* Mo, +1% [111] uniaxial strain: spline MEAM (force field) energy relative to the unstrained structure 1.227 meV/atom, longitudinal stress in uniaxial tension (+) or compression (−) 2.467 GPa
* rock-salt ScSb (Fm-3m): LDA DOS within ~0.2 eV of E<sub>F</sub> 0.185 states/eV per atom, mean magnitude of the group velocity on the Fermi surface 6.786 10⁵ m/s
* InGaN<sub>2</sub> (R3m), +1% [0001] uniaxial strain: PBE+D3 energy relative to the unstrained structure 1.012 meV/atom, longitudinal stress in uniaxial tension (+) or compression (−) 2.613 GPa
* TiNiSi (F-43m), +2.4% uniaxial strain along [001], other dimensions held: TASK (remark: doubtful) CBM effective mass 0.96 m_0
* HfTa<sub>2</sub>C<sub>3</sub> (P-3m1): PET-OMat-S (machine-learned potential) elastic stiffness c44 218.7 GPa, Poisson's ratio (Voigt–Reuss–Hill average) 0.225, v<sub>L</sub> (polycrystal) 6.235 km/s, v<sub>t</sub> (polycrystal) 3.714 km/s, Debye temperature from elastic constants 540.5 K
* ScGaN2 (P3m1), -3% biaxial strain in the (0001) plane: RPBE average volume per atom 13.2 Å³ per atom
* L12 PdCu3 (Pm-3m): optB86b-vdW DOS within ~0.2 eV of E<sub>F</sub> 0.379 states/eV per atom
* InP, (111) in-plane biaxial strain of +0.75%: PET-OMAD-S (machine-learned potential) energy relative to the unstrained structure 1.199 meV/atom, average of the two in-plane principal stresses (tension taken as positive) 1.001 GPa
* B2 VRu (Pm-3m): r²SCAN average volume per atom 13.3 Å³ per atom; vs lab value: volume = 13.50 Å³/atom (diffraction)
* WMoGeSi (P3m1): PBE+SOC DOS within ~0.2 eV of E<sub>F</sub> 0.372 states/eV per atom, mean magnitude of the group velocity on the Fermi surface 3.859 10⁵ m/s
* GaP: PET-OMAD-S (machine-learned potential) average volume per atom 20.1 Å³ per atom; vs lab value: volume = 20.24 Å³/atom (diffraction)
* TiWC (I-4m2): PBEsol lowest optical-branch frequency at the BZ center (negative for an imaginary mode) 120.5 cm^-1, phonon-limited basal-plane resistivity at room temperature 43.52 μΩ-cm, c-axis electron-phonon resistivity at room temperature 48.60 μΩ-cm, electron-phonon coupling constant λ 0.388, electron mean free path at room temperature 3.659 nm
* CdCl2-type CdBr<sub>2</sub>: HSE06 computed band gap 3.75 eV; vs lab value: band gap = 4.5 eV
* cubic BAs (F-43m), at 6 GPa: GFN1-xTB (tight binding) m<sub>h</sub>* (harmonic average over directions) 0.203 m_0
* W3Cu (Pm-3m): PBEsol ρ<sub>calc</sub> 17.47 g/cm3, mean NN distance 2.744 Å, lattice parameter a 3.881 Å, mean distance between the copper site and the 12 closest atoms 2.744 Å
* AlTaCN (P3m1): PBEsol E<sub>f</sub> -0.50 eV per atom